Calculated properties

orthorhombic CoPt (space group Pnma, No. 62) was studied in DFT-HSE06, where its electronic DOS in a window of about ±0.2 eV centered on the Fermi energy equals 0.374 states/eV per atom, its spin polarisation in the vicinity of the Fermi level equals -36.87 % and its largest on-site spin moment equals 2.440 Bohr magnetons. As measured, CoPt (CuAuI type, P4/mmm) has an ordered moment of 1.6 μB (for Co, ordered).
Within MACE-MPA-0 (machine-learned potential), tetragonal Ge2O8SiSn (space group P-4, No. 81) is found to have an atomic volume of 17.9 Å³ per atom.
rhombohedral Al7P4Sb3 (space group R3, No. 146) was studied in DFT-PBEsol, where its hole effective mass m_h* harmonically averaged over directions equals 0.302 mₑ, its VRH shear modulus G equals 37.11 GPa, its polycrystalline Young's modulus (Hill) equals 94.62 GPa, its elastic constant C11 equals 126.1 GPa and its elastic constant C12 equals 45.34 GPa.
monoclinic BCl5GeH3NSi (space group P21/m, No. 11) was studied in CHGNet 0.3.0+D3(BJ) (machine-learned potential), where its atomic volume equals 19.7 Å³ per atom.
NbO2 (space group C2/m) was studied in vdW-DF3-opt2, where its atomic volume equals 13.5 Å³ per atom. When NbO2 (I41/a) is measured, the volume is 11.59 Å³/atom (diffraction).
Within DFT-PBEsol, tetragonal BIn2LaMn2 (space group P4/mmm, No. 123) is found to have an atomic volume of 17.5 Å³ per atom.
rhombohedral CuF6Si (space group R-3, No. 148) was studied in DFT-r2SCAN, where its heat of formation equals -2.76 eV atom⁻¹.
tetragonal Ga2Te5 (space group I4/m, No. 87) (ε_[100] = +1%, uniaxial) was studied in DFT-HSE06, where its theoretical bandgap energy equals 1.64 eV. Experimentally, Ga2Te5 (I4/m) has a smallest direct gap of 1.36 eV (film, optical absorption corrected for scattering).
tetragonal CaMo2O8Sr (space group I-4, No. 82) was studied in DFT-r2SCAN, where its median energy of optical excitations equals 8.045 eV.
Within PBEsol+DMFT, cubic CoIrScSn (space group F-43m, No. 216) is found to have a largest paramagnetic-state d-shell local moment at long times of 0.903 Bohr magnetons, a maximum instantaneous local moment of a d shell of 1.555 Bohr magnetons and a quasiparticle mass renormalisation of 2.896.
orthorhombic C6H6O7 (space group P212121, No. 19) (at 2 GPa) was studied in DD-r2SCANH, where its theoretical bandgap energy equals 8.72 eV.
Within DFT-r2SCAN, rhombohedral S5Se2Zn7 (space group R-3m, No. 166) (at 4 GPa) is found to have an atomic volume of 16.3 Å³ per atom.
rhombohedral AuIr3 (space group R-3m, No. 166) was studied in OFR2, where its heat of formation equals 0.16 eV atom⁻¹.
rhombohedral Al4As4In3P3 (space group R3m, No. 160) was studied in DFT-r2SCAN, where its density ρ equals 4.167 g/cc, its mean nearest-neighbour (NN) spacing equals 2.469 Å, its lattice parameter a equals 4.076 Å, its c-axis lattice parameter equals 70.21 Å and its ⟨d⟩ from the P site to its 4 NNs equals 2.481 Å.
Within DFT-HSE06, CeCu2Pb2 (space group I4/mmm) is found to have an atomic volume of 23.2 Å³ per atom.
NiCu3 (space group Pmm2) was studied in OFR2, where its atomic volume equals 11.1 Å³ per atom.
monoclinic Al6CoNiPt2 (space group Pm, No. 6) was studied in WC, where its electronic DOS in a window of about ±0.2 eV centered on the Fermi energy equals 0.313 states/eV per atom.
theta-Al2O3 (sheared by +1.12% between the [100] and [010] axes) was studied in DFT-HSE06 (remark: doubtful: the differences between the cells may be largely numerical noise or rounding), where its m_e* equals 0.38 mₑ.
Within DFT-r2SCAN, tetragonal CoMn2Ni2Pt (space group P4mm, No. 99) (remark: doubtful) is found to have an element-resolved orbital moment for the most magnetic element of 0.010 Bohr magnetons.
V7Rh (space group I4/mmm) was studied in DFT-r2SCAN, where its electronic DOS in a window of about ±0.2 eV centered on the Fermi energy equals 0.863 states/eV per atom.
tetragonal C2Ni3 (space group P4/mbm, No. 127) (at 6 GPa) was studied in revTPSS, where its electronic DOS in a window of about ±0.2 eV centered on the Fermi energy equals 0.716 states/eV per atom.
Within optB88-vdW, trigonal CSi (space group P3m1, No. 156) (+2% equibiaxial strain in (11-20)) is found to have a hole effective mass m_h* harmonically averaged over directions of 0.611 mₑ. Measurements on CSi (6H, P63mc) find a hole mass of 1 m_e (p-type, Hall measurements).
SrAg2Si2 (space group I4/mmm) (+2% biaxial strain in the (001) plane) was studied in DFT-r2SCAN, where its lattice parameter a equals 4.477 Å, its c-axis lattice parameter equals 10.30 Å, its density ρ equals 5.782 g/cc, its mean nearest-neighbour (NN) spacing equals 2.664 Å, its minimum first-shell distance around Ag equals 2.647 Å and its largest Ag–ligand distance in the first coordination shell equals 2.647 Å. When unstrained SrAg2Si2 (I4/mmm) is measured, a = 4.38, c = 10.48 Å. When unstrained SrAg2Si2 (ThCr2Si2 type, I4/mmm) is measured, the density is 5.94 g/cm³ (X-ray density, X-ray diffraction).
Within DFT-PBEsol, orthorhombic ordered Si0.5Ge0.5O2 (space group Cmmm, No. 65) (remark: without LO-TO splitting) is found to have an ω_max(Γ) of 872 1/cm.
Within sX-LDA, a 2D form of BiGeS4Sb is found to have a theoretical E_g^dir of 0.629 eV.
Ba2OTe (space group P4/nmm) (-3% biaxial strain in the (001) plane) was studied in SCAN0, where its theoretical bandgap energy equals 3.46 eV. Experimentally, unstrained Ba2OTe (P4/nmm) has an optical gap of 3.0 eV (approximate value).
tetragonal Al2Ni9Si (space group P4/mmm, No. 123) (at 4.5 GPa) was studied in TM (remark: doubtful: the cell isn't fully relaxed), where its electronic DOS in a window of about ±0.4 eV centered on the Fermi energy equals 0.892 states/eV per atom.
Within mBEEF, trigonal Fe3LaO9Sr2 (space group P-3m1, No. 164) is found to have a total magnetic moment per atom of 0.80 μ_B/atom.
orthorhombic CdCu2Se3SnTe (space group Ama2, No. 40) was studied in DFT-r2SCAN, where its atomic volume equals 26.0 Å³ per atom.
Within SCAN, tetragonal SiTi2 (space group I4/mcm, No. 140) (in the unit cell of Ti2Ge) is found to have an electronic DOS in a window of about ±0.2 eV centered on the Fermi energy of 0.518 states/eV per atom.
trigonal CuInNiSn2 (space group P3m1, No. 156) was studied in DFT-PBEsol, where its atomic volume equals 19.0 Å³ per atom.
Within vdW-DF-C09, tetragonal O8TaTi2Zr (space group P422, No. 89) is found to have a total magnetic moment per atom of 0.08 μ_B/atom.